First-principles data

[r2SCAN meta-GGA] SrAg3Sb2 (P-3m1): theoretical energy band gap = 0.00 eV
[r2SCAN meta-GGA] orthorhombic bismuth metasilicate(010) surface (Cmc21): surface energy γ = 0.69 J/m²
[r2SCAN meta-GGA] Zr2Zn (I4/mmm): volume per atom = 20.4 Å3/atom
[HSE06 with spin-orbit coupling] LiBaAgAs2 (I-4m2): HSE06 band gap reduction due to spin-orbit coupling = 0.00 eV
[HSE06 hybrid DFT] Ba3Y4O9 (R32): theoretical energy band gap = 4.82 eV; vs lab value: Ba3Y4O9 (R3): band gap = 5.59 eV (powder, diffuse reflectance)
[derived from the RPA on the volume (on r²SCAN's orbitals)] FeB-type thorium monosilicide: ρ_RPA = 8.93 g/cc; vs lab value: density = 9.03 g/cm³ (orthorhombic, theoretical density)
[r2SCAN meta-GGA] Hf5BN4 (I4/m): theoretical energy band gap = 0.00 eV
[HSE06 hybrid DFT] ZnInPSe (R3m): theoretical energy band gap = 1.76 eV
[r²SCAN+rVV10] SnTe (tin telluride) (Pnma), (100) slab: ionization energy = 4.32 eV
[HSE06 hybrid DFT] Be4Te3Se (P-4m2): theoretical energy band gap = 2.63 eV
[the RPA on a reaction (on r²SCAN's orbitals)] NaMnIO6 (P312), reaction: release_O2: RPA O2 release energy = -0.07 eV per molecule
[r2SCAN meta-GGA] B2 AuZn (Pm-3m), (211) surface: surface energy γ = 0.93 J/m²
[HSE06 hybrid DFT] LaMnSbO6 (P312): theoretical smallest direct gap = 4.41 eV
[r²SCAN+rVV10] Ca2CuZn2P3 (P63/mmc): shear elastic modulus = 54 GPa, modulus of elasticity in tension = 132 GPa
[the RPA on formation and cohesion (on r²SCAN's orbitals)] ThFeAl4 (Pmma): ΔE_f^RPA = -0.42 eV per atom
[r2SCAN meta-GGA] ThNi2Ge2 (I4/mmm): density = 9.81 g/cc, formation energy ΔE_cp relative to the most competing phases = 21 meV per atom, E_coh per atom = 5.32 eV per atom, N(E_F) = 0.50 per eV per atom